Calculated properties

- MgSc2HfN4 in P2/m, +1% uniaxial strain along [100]: r2SCAN (remark: without LO-TO splitting) top optical phonon 683 cm⁻¹
- tetragonal ordered InTe0.5Se0.5 in P4mm, no. 99: MACE-MPA-0 (machine-learned potential) (remark: without LO-TO splitting) top optical phonon 111 cm⁻¹
- HP-clinoenstatite magnesium metasilicate, -2.25% biaxial strain in the (001) plane, other dimensions held: rigid-ion Morse (force field) (remark: without LO-TO splitting) top optical phonon 1022 cm⁻¹ [experimental value: unstrained MgSiO3 (R-3): highest zone-centre phonon = 802 cm⁻¹ (powder, 293 K, Raman spectroscopy)]
- tetragonal dihafnium silicide in I4/mcm, no. 140: PBEsol (remark: without LO-TO splitting) top optical phonon 351 cm⁻¹